Calculated properties

formula	space group	method	atomic volume [Å³ per atom]	experimental value
LaCoO₃	Pnma	r2SCAN	11.0	LaCoO3 (Pm-3m): volume 11.15 Å³/atom (diffraction)
Pu₅Ru₂Pt	I4/mcm	r2SCAN	22.1	-
Zr6CN2	P-31m	r2SCAN	16.7	-
zinc-blende InAs	F-43m	HSE06+D3	27.3	volume 27.79 Å³/atom (diffraction)
BiGeTe3	R-3	r2SCAN+D4	34.4	-
Heusler Ni₂ZrGa	Fm3̄m	r2SCAN+rVV10	13.8	volume 14.21 Å³/atom (diffraction)
YAgS₂	R3m	HSE06	23.9	-
SrCaAl₄O₈	P2₁	r2SCAN	13.3	-